Calculated properties

hafnium diselenide (space group R3̄m)
functional: r2SCAN
computed smallest direct gap: 1.744 eV
experimental value: HfSe2 (1T, P-3m1): smallest direct gap = 2.02 eV (reflectivity)

yavapaiite-type BaSnP₂O₈
functional: r2SCAN
computed smallest direct gap: 4.920 eV
experimental value: optical gap = 3.65 eV (UV absorption edge, UV-Vis absorption)

NaScAg₂Cl₆ (space group R3)
functional: DD-RSH-CAM
computed smallest direct gap: 6.298 eV

scheelite-type hafnium germanate
functional: HLE17
computed smallest direct gap: 4.781 eV

Cs₂Pd₃Se₄ (space group Fmmm), with the lattice vectors of Cs₂Ni₃Se₄
functional: r2SCAN50
computed smallest direct gap: 4.242 eV

Sc₂InGaN₄ (space group P4mm)
functional: GW (G0W0@r2SCAN)
computed smallest direct gap: 1.700 eV

SrZnSeO5 (space group C2/c)
functional: PBEsol
computed smallest direct gap: 0.984 eV

AgGaSe₂O₈ (space group C2/m), with the lattice vectors of AgAlSe₂O₈
functional: DD-PBE0
computed smallest direct gap: 4.597 eV

LaAuO₂ (space group P6₃/mmc)
functional: PBEsol
computed smallest direct gap: 2.501 eV

cubic barium zirconate (space group Pm3̄m), [110]–[001] shear strain: +1.5%
functional: PBEsol
computed smallest direct gap: 3.277 eV
experimental value: unstrained BaZrO3 (cubic perovskite, Pm-3m): smallest direct gap = 4.86 eV (UV-visible transmittance)

TiSHI (space group R3m)
functional: HSE06+D3
computed smallest direct gap: 2.090 eV

hafnium tungstate (space group C2/m)
functional: vdW-DF3-opt2
computed smallest direct gap: 3.634 eV

C₂H₃AgClN (space group P2₁/m), at 6 GPa
functional: GW (G0W0@r2SCAN)
computed smallest direct gap: 4.938 eV

Sn2Ge2SeTe3 (space group R3m)
functional: HSE12+SOC
computed smallest direct gap: 0.745 eV

CuAlSTe (space group Cc), +3% biaxial strain in the (001) plane
functional: GW (G0W0@r2SCAN)
computed smallest direct gap: 2.066 eV

SrIn₂I₄ (space group C2/m)
functional: HSE06
computed smallest direct gap: 2.997 eV

Sb₄Te₄I₃Cl (space group Cm)
functional: HSE06+D3(BJ)
computed smallest direct gap: 1.055 eV

cooperite (platinum(II) sulfide), at 9 GPa
functional: PBEsol
remark: doubtful: two programs disagree under PBEsol
computed smallest direct gap: 0.578 eV
experimental value: PtS (P42/mmc) at ambient pressure: band gap = 0.64 eV (thermal gap)

BeZn₄S₅ (space group I4̄m2), +1.2% biaxial strain parallel to (001)
functional: HISS
computed smallest direct gap: 4.303 eV
energy relative to the unstrained cell: 1.829 meV/atom
mean in-plane stress, positive in tension: 1.309 GPa

3R-WS2 (space group R3m), +3% shear strain between [1-100] and [11-20]
functional: HSE06+D3(BJ)
computed smallest direct gap: 2.324 eV
experimental value: unstrained WS2 (3R, R3m): smallest direct gap = 2.06 eV (77 K, A exciton transition energy, exciton binding not added)

HfTiSi₂O₈ (space group C222), -2.25% [010] uniaxial strain, lateral dimensions fixed
functional: HSE06
computed smallest direct gap: 4.070 eV

Ga₇N₂P₂As₃ (space group R3m), +1.5% biaxial strain parallel to (0001)
functional: PBE0
remark: doubtful: the k-points may have missed a band edge, or a crossing of bands
computed smallest direct gap: 0.353 eV

CdHg₂Zn₂S₅ (space group R3m)
functional: DSH
computed smallest direct gap: 1.818 eV

AlBN₂ (space group R3m), uniaxial strain ε = +0.75% along [0001]
functional: HSE06
computed smallest direct gap: 5.175 eV

BaSbO₃ (space group C2/m)
functional: r2SCAN
computed smallest direct gap: 2.118 eV
experimental value: BaSbO3 (breathing-distorted cubic perovskite, Fm-3m): smallest direct gap = 2.54 eV (powder, 300 K, diffuse reflectance spectroscopy)

Mg3Zn2O5 (space group C2/m), -0.75% biaxial strain in the (010) plane
functional: HSE06
computed smallest direct gap: 4.949 eV
energy relative to the unstrained cell: 1.264 meV/atom
mean in-plane stress, positive in tension: -2.876 GPa

defect chalcopyrite mercury thiogallate
functional: PBEsol
computed smallest direct gap: 1.584 eV
experimental value: smallest direct gap = 2.84 eV (thiogallate, 300 K, optical)

RbKAuAs (space group Ama2)
functional: BLYP
computed smallest direct gap: 1.080 eV

MnRe₃Ga₄Si₄ (space group I4mm), uniaxial strain ε = +1.5% along [110]
functional: r2SCAN
computed smallest direct gap: 0.562 eV

AcScTeO₆ (space group P312)
functional: r2SCANh
computed smallest direct gap: 4.641 eV

ScLu₂AlO₆ (space group C2/m)
functional: HSE06
computed smallest direct gap: 5.556 eV
hole mass (harmonic mean over directions): 1.159 m_e

SrBeSbH (space group P3m1), with the lattice vectors of CaBeSbH
functional: PBEsol+D3(BJ)
computed smallest direct gap: 2.200 eV